Q: What does HSE06 give for Ge4Si (Cm)?
A: The calculated largest eigenvalue gap in the neighborhood of the Fermi level is 1.002 eV and the calculated HOMO-LUMO gap is 1.002 eV.
Experiment gives Ge0.8Si0.2 (diamond, random alloy, Fd-3m) a band gap of 0.85 eV (300 K).